First-principles data

Task: estimate the PBEsol result for LuScSi in I4/mmm (-3% biaxial strain in the (001) plane).
Answer: cell volume per atom 20.1 A^3/atom

Task: estimate the PBEsol result for In₄AlN₄As in R3m (-1.2% uniaxial strain along [0001]).
Answer: cell volume per atom 16.3 A^3/atom

Task: estimate the PBEsol result for Zn₃P₂O₈ in P1̄.
Answer: cell volume per atom 11.2 A^3/atom
Experimentally, Zn3P2O8 (C2/c) has a volume of 12.80 Å³/atom (diffraction).

Q: What does r²SCAN give for TaNb3Pt4Si4 in Pm?
A: The cell volume per atom is 15.2 A^3/atom.

Task: estimate the PBEsol result for Ba₂AgAl in R3m.
Answer: cell volume per atom 40.0 A^3/atom

Q: What does r²SCAN give for TiAlCu₃ in R3m (R3m order with 50% unlike pairs)?
A: The cell volume per atom is 13.5 A^3/atom.

Task: estimate the SOGGA result for ordered Hg₀.₇₅Zn₀.₂₅Se in Amm2 (+1% biaxial strain in the (100) plane).
Answer: cell volume per atom 27.2 A^3/atom

Q: What does HSE06 give for IrCo₂CuAl₄ in R3̄m (remark: doubtful: the cells may be in different spin or electronic states, so their differences needn't come from the stated change)?
A: The cell volume per atom is 12.2 A^3/atom.

Task: estimate the PET-OMat-S (machine-learned potential) result for cubic perovskite LaCuO₃.
Answer: cell volume per atom 11.6 A^3/atom
As measured, LaCuO3 (P4/mmm) has a volume of 11.59 Å³/atom (diffraction).

Q: What does MACE-MPA-0 (machine-learned potential) give for Sc₂ZrO in P6₃/mmc?
A: The cell volume per atom is 17.5 A^3/atom.

Task: estimate the LDA result for Nb₃B₂ in P4/mbm.
Answer: cell volume per atom 12.2 A^3/atom

Q: What does r2SCAN+D3(BJ) give for C₁₁H₁₂FIN₄O₃ in P1 (at 1 GPa)?
A: The cell volume per atom is 9.3 A^3/atom.
In experiments on C11H12FIN4O3 (P1) at ambient pressure, the volume is 10.30 Å³/atom (293 K, diffraction).

Task: estimate the r²SCAN result for Na₂SiSe₃ in Cmc2₁ (+1% biaxial strain in the (001) plane).
Answer: cell volume per atom 28.1 A^3/atom

Task: estimate the r²SCAN result for TiMoTaC3 in P3m1 (at 4 GPa).
Answer: cell volume per atom 10.4 A^3/atom

Task: estimate the r2SCAN+rVV10 result for C₃H₂₀N₄S₁₀ in Fmm2.
Answer: cell volume per atom 13.5 A^3/atom

Task: estimate the PET-OMAD-S (machine-learned potential) result for Ag2Bi2ZrO4Se2 in I4/mmm.
Answer: cell volume per atom 16.2 A^3/atom

Task: estimate the HSE03 result for Mn13CoIr2 in P4/mmm (remark: doubtful: it relaxed to a cell whose proportions differ from the given one's by over 8%).
Answer: cell volume per atom 16.1 A^3/atom

Q: What does PBEsol give for Ge₇Si₂C in R3m?
A: The cell volume per atom is 19.9 A^3/atom.

Task: estimate the HSE06+D3 result for C₂Cl₃N in Cmc2₁ (at 3 GPa).
Answer: cell volume per atom 18.0 A^3/atom

Q: What does optB88-vdW give for InBi₂ in P6/mmm (-0.8% uniaxial strain along [1-100])?
A: The cell volume per atom is 33.4 A^3/atom.

Task: estimate the PBEsol+U result for CoB₂O₄ in C2/c (spins parallel).
Answer: cell volume per atom 7.6 A^3/atom

Q: What does MACE-MPA-0 (machine-learned potential) give for Co3Cu3Al2 in Amm2 (+0.75% biaxial strain in the (001) plane)?
A: The cell volume per atom is 11.9 A^3/atom.

Q: What does BEEF-vdW give for Ca₂Cu₂BiSb in P4̄m2?
A: The cell volume per atom is 25.0 A^3/atom.

Task: estimate the GFN1-xTB (tight binding) result for CaGa4O7 in C2/c.
Answer: cell volume per atom 13.3 A^3/atom
In the lab, it shows a volume of 13.36 Å³/atom (diffraction).